First-principles data

MgCr2O4 (Fd-3m); DFT-PBE; mean atomic volume: 11 Å³/atom [observed: volume = 10.33 Å³/atom (diffraction)]